Calculated properties

Nb2Ti3W3N8 (space group P3m1), +2% biaxial strain in the (0001) plane by PBEsol -> mean density of states in a window of roughly ±0.4 eV centred on EF 0.350 states/eV per atom, E_strained − E_unstrained 17.65 meV per atom, mean in-plane stress σ∥ (positive = tensile) 13.85 GPa
orthorhombic Pb2TiSnO6 (space group Pmm2), +1.2% biaxial strain in the (001) plane by SevenNet-0 (machine-learned potential) -> E_strained − E_unstrained 2.224 meV per atom, mean in-plane stress σ∥ (positive = tensile) 2.236 GPa
trigonal RbNaCO3 (space group P3m1) by PBEsol -> mean atomic volume 16 Å3/atom
hexagonal Hf5Ge3 (space group P6_3/mcm), -1.5% biaxial strain in the (10-10) plane by AM05 -> mean density of states in a window of roughly ±0.4 eV centred on EF 0.476 states/eV per atom
tetragonal Al5P4Bi (space group I-4) by GFN1-xTB (tight binding) (remark: without LO-TO splitting) -> highest Γ-point phonon frequency 340 1/cm
tetragonal In2AlAsSb2 (space group I-4m2) by r2SCAN -> theoretical smallest valence-to-conduction band gap at the same k-point 0.515 eV
monoclinic CoGe (space group C2/m) by PBEsol -> unit-cell edge length a 11.53 Å, b 3.722 Å, unit-cell parameter c 4.874 Å, ρ 8.475 g/cm³, mean nearest-neighbour distance 2.371 Å, cell angle beta (conventional cell) 99.60 deg; vs expt.: a = 11.65, b = 3.807, c = 4.945 Å (on the paper's own axes), density = 8.24 g/cm³ (Ni3Sn4 type, pycnometric)
cubic CuBr (space group Fm-3m) by MACE-MPA-0 (machine-learned potential) -> longitudinal wave velocity of the polycrystalline aggregate 3.177 km/s, polycrystalline shear wave velocity 1.357 km/s, Debye temperature from elastic constants 168.6 K; vs expt.: CuBr (F-43m): longitudinal speed of sound = 3.33 km/s (single crystal, low temperature, resonant Brillouin scattering), Debye temperature = 161 K (single crystal, calorimetric, adiabatic calorimetry from 5 K)
TaPdGe (space group P4/nmm) by PBE -> mean density of states in a window of roughly ±0.2 eV centred on EF 0.678 states/eV per atom
rhombohedral GaAl3O6 (space group R3) by MACE-MPA-0 (machine-learned potential) -> bulk modulus 226 GPa
tetragonal KNi2Se2 (space group I4/mmm) by PBEsol -> mean density of states in a window of roughly ±0.2 eV centred on EF 1.070 states/eV per atom, ħω_p (directional average) 3.327 eV, basal-plane Drude plasma energy ħω_p 3.708 eV, Drude plasma frequency for light polarized along c 2.390 eV, direction-averaged ρλ 13.07 10⁻¹⁶ Ω m², bulk resistivity × MFP, basal plane 10.22 10⁻¹⁶ Ω m²
Ga3PAsSb (space group Imm2), +2.4% uniaxial strain along [001] by PBE+D3 -> theoretical bandgap 0.3 eV
alpha-Ga2O3 (space group R-3c), -1.5% biaxial strain in the (11-20) plane by HSE06@PBE -> theoretical smallest valence-to-conduction band gap at the same k-point 4.284 eV; vs expt.: unstrained Ga2O3 (α (corundum), R-3c): smallest direct gap = 5.3 eV
Ga2SeS, freestanding sheet by r2SCAN (remark: doubtful) -> EA 3.7 eV
tetragonal HfZr3S8 (space group P-4m2) by r²SCAN+rVV10 -> harmonic mean of the directional hole effective masses 0.417 m_e
trigonal Ga6PAs5 (space group P3m1), +2.4% biaxial strain in the (10-10) plane, other dimensions held by r2SCAN -> theoretical bandgap 0.6 eV
tetragonal W3MoO12 (space group I4mm), -3% biaxial strain in the (001) plane, other dimensions held by PW91 -> theoretical bandgap 0.3 eV
tetragonal Ba2Zn3As2O2 (space group I4/mmm), -1.5% biaxial strain in the (100) plane by PET-MAD-S 1.6 (machine-learned potential) -> mean atomic volume 19 Å3/atom
tetragonal CoCu2Al3 (space group P4/mmm) by PBEsol -> ΔEf -0.4 eV/atom
Hf2ZrTaO8 (space group C222) by PBE (remark: doubtful) -> mean density of states in a window of roughly ±0.4 eV centred on EF 0.283 states/eV per atom
ZnS (space group P63/mmc) by r2SCAN -> lowest zone-center optical phonon frequency (negative if imaginary) 45.92 1/cm
Y2InGaO6 (space group P-6m2), +3% biaxial strain in the (0001) plane by PBEsol -> mean atomic volume 14 Å3/atom
orthorhombic NaLiMg2F6 (space group Amm2), at 5 GPa by r2SCAN -> theoretical bandgap 8.6 eV
rutile HfO2 (space group P42/mnm) by revPBE (remark: doubtful: it includes the strain energy of another functional's geometry) -> ΔEf -3.3 eV/atom; vs expt.: HfO2 (phase not stated): formation enthalpy = -1147.7 kJ/mol, or -3.965 eV/atom